Calculated properties

Within HSE06, substitutional Cl on the O site (site 4 of 6) in W₂ZrO₈ (space group Pmn2₁) (1 out of 32) is found to have a lattice constant a of 5.917 Å, a lattice constant b of 7.340 Å, a lattice constant c of 9.216 Å, a mean distance from the doped site to its nearest neighbour of 2.348 Å and a change in volume per atom of 0.613 %.

ordered Sr₀.₅Ca₀.₅Pd₂In (space group P6̄m2) was studied in r²SCAN, where its lattice constant a equals 4.603 Å and its lattice constant c equals 9.612 Å.

Substitutional La on the Ta site (6-fold site) in TaN (space group P6̄2m) (1 out of 18) was studied in r²SCAN, where its lattice constant a equals 5.256 Å, its lattice constant c equals 2.952 Å, its mean distance from the doped site to its 6 nearest neighbours equals 2.365 Å and its change in volume per atom equals 3.626 %.

Si substituting for Pd (site 2 of 2) in TiAl3-type Pd3In (space group I4/mmm) (1 in 24) was studied in r²SCAN, where its lattice constant a equals 4.089 Å, its lattice constant c equals 7.669 Å, its mean distance from the doped site to its 12 nearest neighbours equals 2.769 Å and its change in volume per atom equals 0.293 %.

Within r²SCAN, RuLaMgBaO₆ (space group I4̄) (remark: not the ground state) is found to have a lattice constant a of 5.605 Å and a lattice constant c of 8.062 Å.

Within GGA-PBEsol, substitutional Nb on the vanadium site in Pd₃V (space group Pm3̄m) (1 out of 8) is found to have a lattice constant a of 3.850 Å, a mean distance from the doped site to its 12 nearest neighbours of 2.731 Å and a change in volume per atom of 0.940 %.

In experiments on Pt5U (F-43m), a = 7.421 Å (AuBe5 type). AuBe5-type Pt₅U was studied in GGA-PBEsol, where its lattice constant a equals 7.383 Å, its density equals 20.02 g/cm³, its mean distance to the nearest neighbour equals 2.756 Å and its mean distance from Pt to its 6 nearest neighbours equals 2.700 Å.

As measured, TaP (I41md) has a = 3.32, c = 11.34 Å (body-centred tetragonal, non-centrosymmetric, single crystal, 300 K, x-ray diffraction). Within r²SCAN, TaP (space group I41md) is found to have a lattice constant a of 3.322 Å and a lattice constant c of 11.42 Å.

Within r²SCAN, In₃Sc₂Ca (space group P4/mmm) is found to have a lattice constant a of 3.638 Å and a lattice constant c of 10.96 Å.

GaMo₄GeC₂ (space group P6̄m2) was studied in r²SCAN, where its lattice constant a equals 3.104 Å and its lattice constant c equals 12.74 Å.

Within r²SCAN, MgZrRhIn (space group F-43m) is found to have a lattice constant a of 6.599 Å.

Substitutional Pb on the Sn site (site 1 of 7) in ordered Sn₀.₄₃₇₅Ge₀.₃₇₅Si₀.₁₈₇₅ (space group Pm) (1 out of 14) was studied in r²SCAN, where its lattice constant a equals 5.965 Å, its lattice constant b equals 4.259 Å, its lattice constant c equals 17.24 Å, its mean distance from the doped site to its 4 nearest neighbours equals 2.691 Å and its change in volume per atom equals 0.635 %.

Substitutional Ir on the Pt site (14-fold site) in Ni₂Pt₂Co₃Fe₃ (space group Pm) (1 out of 6) was studied in GGA-PBEsol, where its lattice constant a equals 6.384 Å, its lattice constant b equals 2.720 Å, its lattice constant c equals 6.773 Å, its mean distance from the doped site to its 14 nearest neighbours equals 2.703 Å and its change in volume per atom equals -0.201 %.

Within GGA-PBEsol, substitutional Ga on the Ge site in Ti₂GeO₆ (space group C2/c) (1 out of 4) is found to have a lattice constant a of 11.61 Å, a lattice constant b of 12.34 Å, a lattice constant c of 5.921 Å, a mean distance from the doped site to its 4 nearest neighbours of 1.824 Å and a change in volume per atom of 1.552 %.

Substitutional Al on the Sn site in SnHf₂SSe₅ (space group P3m1) (1 out of 4) was studied in r²SCAN+D3(BJ), where its lattice constant a equals 3.725 Å, its lattice constant c equals 18.58 Å, its mean distance from the doped site to its 6 nearest neighbours equals 2.584 Å and its change in volume per atom equals -1.445 %.

Within HSE06+D3, ZnLiCl₃ (space group C2/m) is found to have a lattice constant a of 12.61 Å, a lattice constant b of 3.653 Å, a lattice constant c of 10.06 Å, a density of 2.565 g/cm³, a mean distance to the nearest neighbour of 2.305 Å and a β of the conventional cell of 93.40 °.